Calculated properties

MgIrZn2 (space group Fm-3m) / DFT-r2SCAN / bulk modulus: 140 GPa
Th2CdAl3 (space group P6/mmm) / DFT-r2SCAN / bulk modulus: 82 GPa
V2OsB2 (space group P4/mbm) / DFT-PBE / bulk modulus: 301 GPa
TiWB2 (space group Amm2) / DFT-PBE / bulk modulus: 282 GPa
NiMnAl2O6 (space group R3) / r2SCAN+U / bulk modulus: 233 GPa
Ce2Co3Al (space group R-3m) / DFT-PBE / bulk modulus: 116 GPa
Ni2Si (dinickel silicide) (space group P-62m) / DFT-r2SCAN / bulk modulus: 216 GPa [observed: Ni2Si (Pbnm, Pnma): bulk modulus 147 GPa (third-order Birch-Murnaghan fit to 75 GPa, X-ray diffraction)]
ZnMn3O4 (space group P21) / DFT-r2SCAN / bulk modulus: 123 GPa
BeSiAsP (space group Cc) / DFT-r2SCAN / bulk modulus: 92 GPa
trigonal Na3InCl6 / DFT-PBE / bulk modulus: 18 GPa
Pd5Tl (space group P-62m) / DFT-r2SCAN / bulk modulus: 161 GPa
scheelite-type strontium molybdate (space group I41/a) / r2SCAN+rVV10 / bulk modulus: 78 GPa [observed: bulk modulus 72.6 GPa (adiabatic, Hill average from single-crystal elastic constants, ultrasonic pulse)]
AlOF (aluminum oxyfluoride) (space group Pmmn) / r2SCAN+rVV10 / bulk modulus: 84 GPa
Cr6GaGe (space group Pm-3) / DFT-r2SCAN / bulk modulus: 84 GPa
ReNF (space group Pna21), no spin / DFT-r2SCAN / bulk modulus: 209 GPa
HfOS (space group P4/nmm) / DFT-PBE / bulk modulus: 174 GPa
OsB3 (space group P-6m2) / DFT-r2SCAN / bulk modulus: 329 GPa
ScHf2NbCu2 (space group P4/mmm) / DFT-r2SCAN / bulk modulus: 120 GPa
YIr2B (space group P6222) / DFT-PBE / bulk modulus: 190 GPa
PrRuSi (space group P4/nmm) / DFT-PBE / bulk modulus: 77 GPa
LaMgZn2 (space group Fm-3m) / DFT-PBE / bulk modulus: 53 GPa
cubic double perovskite strontium nickel tungstate / r2SCAN+U / bulk modulus: 156 GPa
RbSiON (space group Iba2) / DFT-r2SCAN / bulk modulus: 64 GPa
L21 Ni2VAl / DFT-r2SCAN / bulk modulus: 201 GPa
C15 ScNi2 / DFT-r2SCAN / bulk modulus: 156 GPa
Cs2WSe4 (space group Pnma) / r2SCAN+rVV10 / bulk modulus: 16 GPa
GdBO3 (gadolinium borate) (space group Pnma) / DFT-r2SCAN / bulk modulus: 128 GPa [observed: GdBO3 (monoclinic pseudo-vaterite, C2/c): bulk modulus 170 GPa (nanostructure, 300 K, synchrotron powder XRD in diamond anvil cell)]
YMgAl4 (space group P63mc) / DFT-r2SCAN / bulk modulus: 77 GPa
LiSiBO4 (space group I-4) / DFT-r2SCAN / bulk modulus: 102 GPa
IrP2 (iridium diphosphide) (space group P21/c) / r2SCAN+rVV10 / bulk modulus: 213 GPa
Y3Ni2 (space group Cmmm), treated as non-magnetic / DFT-r2SCAN / bulk modulus: 65 GPa
EuZr4S5 (space group R-3m) / DFT-r2SCAN / bulk modulus: 103 GPa